Within PBE, niobium digermanide (space group Pnma) is found to have a DOS within ~0.4 eV of E$_F$ of 0.550 states/eV per atom.
Within mBJ, Cd$_2$SSe (space group R3m) (+3% (0001) biaxial strain) is found to have a calculated bandgap energy of 2.08 eV.
Experiment gives unstrained SiC (3-layer polytype, F-43m) a highest zone-centre phonon of 795 cm⁻¹ (Raman). Within MEAM (force field), 4H-silicon carbide (+1.5% (0001) biaxial strain) (remark: without LO-TO splitting) is found to have a highest optical phonon frequency at Γ of 1180 cm^-1.
Within rev-vdW-DF2, FeBN$_2$ (space group P-3m1) (under 8 GPa pressure) is found to have a calculated bandgap energy of 0.00 eV.
NbFe$_6$Si$_6$ (space group P6/mmm) was studied in PBEsol, where its DOS within ~0.4 eV of E$_F$ equals 0.866 states/eV per atom, its near-E$_F$ spin polarization equals -45.77 % and its largest atomic spin magnetic moment equals 1.178 μB.
Within MACE-MPA-0+D3(BJ) (machine-learned potential), SnSiO$_4$ (space group P2$_1$) (remark: without LO-TO splitting) is found to have a highest optical phonon frequency at Γ of 1043 cm^-1.
Within LDA, a 2D sheet of Sc$_2$Ge$_2$Se$_5$ (-1% in-plane biaxial strain) is found to have a calculated bandgap energy of 0.82 eV.
Within PBEsol, K3NaCr2O8 (space group P-3m1) (+2% biaxial strain in the (10-10) plane) is found to have an elastic strain energy of 1.742 meV per atom and a mean in-plane stress σ$_∥$ (positive = tensile) of 0.852 GPa.
Within PBE, CsMoF$_3$ (space group Pm-3m) is found to have an average volume per atom of 18.9 Å3/atom.
BaSr2Ti3O9 (space group P-3m1) was studied in PBEsol, where its calculated bandgap energy equals 1.81 eV.
Fe$_5$CoNi$_4$ (space group P2/m) (+0.5% (001) biaxial strain) was studied in PBEsol, where its maximum distance from Ni to its first-shell neighbors equals 2.499 Å and its out-of-plane strain ε$_⊥$ for the (001) orientation equals -0.255 %.
In experiments on Sn (Fd-3m), the bulk modulus is 43 GPa (diamond cubic (alpha)). Within SevenNet-0 (machine-learned potential), α-Sn (space group Fd-3m) is found to have a B$_0$ of 37 GPa.
Within MACE-MPA-0 (machine-learned potential), Cd$_3$Mn$_2$Te$_5$ (space group R-3m) (remark: not the ground state; without LO-TO splitting) is found to have a highest optical phonon frequency at Γ of 150 cm^-1.
Within PBE, CrMoN$_2$ (space group P-3m1) (+1.5% (0001) biaxial strain) (remark: doubtful) is found to have a DOS within ~0.2 eV of E$_F$ of 0.707 states/eV per atom, an average electron speed at the Fermi level of 4.172 10⁵ m/s, an elastic strain energy of 7.972 meV per atom and a mean in-plane stress σ$_∥$ (positive = tensile) of 9.147 GPa.
Within PBEsol, a 2D sheet of chromium thiophosphate (-1% in-plane biaxial strain) is found to have a mean nearest-neighbour distance of 2.104 Å, a thickness between the outermost atoms of 3.679 Å, a minimum first-shell coordination distance d$_{min}$ of Cr of 2.360 Å and a maximum distance from Cr to its first-shell neighbors of 2.400 Å.
Within PBE+D3, ZnSnCSe (space group I2$_1$2$_1$2$_1$) (uniaxially strained by +0.75% along [010]) is found to have an elastic strain energy of 0.201 meV per atom and an axial stress under uniaxial loading (tensile positive) of 0.511 GPa.